First-principles data

- PbHfO3 (I4/m): HSE06 theoretical energy gap 3.48 eV; vs measured: PbHfO3 (perovskite, Pbam): band gap 3.4 eV (optical measurement)